Calculated properties

Br₄Cd₃F₂(100) (I4/mmm), 11.9-Å-thick slab by PBEsol → CBM depth below vacuum 5.11 eV
AgC₂LiMgO₆ (P1) by PBE (remark: doubtful) → direction-averaged hole mass mh (harmonic mean) 3.485 mₑ
Al₄As₃Sb (R3m) by PBE → a-axis length 4.141 Å, c lattice constant 40.64 Å, density 3.751 g/cc, average nearest-neighbour interatomic distance 2.505 Å, minimum interatomic distance 2.482 Å
tetragonal OPt by r²SCAN → mean atomic volume 13.0 A^3/atom; vs measured: volume 12.34 Å³/atom (diffraction)
CSi₂(110) (Imma), 3.8-Å-thick slab by PBE → density of states N(E) averaged over approximately EF ± 0.2 eV 0.459 states/eV per atom
S₃Ti (P2₁/m) by PBE+D3(BJ) → mean spacing of neighbouring layers 8.601 Å
CaCoMnP₂ (I4̄m2), neutral Co-on-Mn antisite (Co_Mn), vs. pure elements, 25 atoms/cell by PBE (remark: doubtful: it includes the strain energy of another functional's geometry) → ΔEf -0.12 eV
Ag₂Y (I4/mmm), La substituting for Y (La_Y), 1 out of 9 by LDA → substitution energy E_sub 0.65 eV
AlInNSb(112̄0) (P3m1), 9.7-Å-thick slab by PBE → work function 4.31 eV
Bi₂SSb₂Se₅, atomically thin sheet by LDA → CBM depth below vacuum 5.40 eV
Ti3CN2 (Immm), (010) surface, 6.3 Å film by PBEsol → work function 3.21 eV
CGe₄Si₃Sn₂ (Imm2), In substituting for Si (In_Si) (site 3 of 3), 1 out of 9 by PBE → density of states N(E) averaged over approximately EF ± 0.4 eV 0.180 states/eV per atom
Pt (Fm-3m), (001) surface, 11.9 Å film by PBE+rVV10L → calculated E_gap 0.00 eV; vs measured: bulk Pt (Fm-3m): band gap 0 eV (a metal, no gap)
AlBiGaO₆Y (R3) by WC → me* 0.46 mₑ
BaO₂Sr(110) (P4/mmm), 8.2-Å-thick slab by optB88-vdW → valence band maximum below the vacuum level 3.35 eV
hexagonal Si₂Y, Ge substituting for Si (Ge_Si), x_Ge = 12.5% by PBEsol → a-axis length 4.111 Å, c lattice constant 3.872 Å, average bond length at the dopant site (3 nearest neighbors) 2.433 Å, relative change in volume per atom 1.417 %